{"formula": "tetragonal zircon BiVO4", "sg": "I41/amd", "case": "+1.5% biaxial strain in the (001) plane", "xc": "vdW-DF-cx", "volume per atom [Å³/atom]": 15.0, "experiment": "unstrained BiVO4 (I41/amd): volume = 14.63 Å³/atom (diffraction)"}
{"formula": "Ti8NbVCo2", "sg": "I4/mmm, #139", "xc": "DFT (PBEsol)", "volume per atom [Å³/atom]": 14.9}
{"formula": "Hg3S2Te", "sg": "P63mc, #186", "xc": "Stillinger-Weber (force field)", "volume per atom [Å³/atom]": 27.6}
{"formula": "Nb5Pd", "sg": "Cmmm, #65", "case": "(010) in-plane biaxial strain of +1%", "xc": "DFT (r2SCAN)", "volume per atom [Å³/atom]": 17.6}
{"formula": "C15 ZrCo2", "case": "+1.6% [001] uniaxial strain", "xc": "DFT (r2SCAN)", "volume per atom [Å³/atom]": 13.4, "experiment": "unstrained ZrCo2 (Fd-3m): volume = 13.89 Å³/atom (diffraction)"}
{"formula": "TiVW2N2", "sg": "Imm2, #44", "xc": "DFT (PBEsol)", "volume per atom [Å³/atom]": 11.3}
{"formula": "La4N3", "sg": "I4/mmm, #139", "xc": "DFT (r2SCAN)", "volume per atom [Å³/atom]": 21.1}
{"formula": "ordered Hf0.25Zr0.75VN", "sg": "I4mm, #107", "xc": "MACE-MPA-0 (machine-learned potential)", "volume per atom [Å³/atom]": 12.8}
{"formula": "CdHg5S4Se2", "sg": "P1, #1", "xc": "PET-OMat-S+D3(BJ) (machine-learned potential)", "volume per atom [Å³/atom]": 24.3}
{"formula": "TiAl2", "sg": "P6/mmm, #191", "xc": "DFT (PBEsol)", "volume per atom [Å³/atom]": 15.8, "experiment": "TiAl2 (Cmmm): volume = 16.09 Å³/atom (diffraction)"}
{"formula": "Ca2MgH6", "sg": "P-3m1, #164", "xc": "DFT (r2SCAN)", "volume per atom [Å³/atom]": 10.3}
{"formula": "TaNiSi4", "sg": "R-3m, #166", "xc": "MS0", "volume per atom [Å³/atom]": 14.6}
{"formula": "ordered Ca2N2Se0.5S0.5", "sg": "C2, #5", "xc": "DFT (r2SCAN)", "volume per atom [Å³/atom]": 18.1}
{"formula": "Ag8CuNi", "sg": "Cmmm", "case": "+1.5% biaxial strain in the (001) plane", "xc": "EAM (force field)", "volume per atom [Å³/atom]": 16.3}
{"formula": "Ga2AlPSb2", "sg": "Imm2", "xc": "hybrid DFT (HSE06)", "volume per atom [Å³/atom]": 25.8}
{"formula": "Zr3W", "sg": "Pm-3n, #223", "xc": "DFT (PBEsol)", "volume per atom [Å³/atom]": 19.9}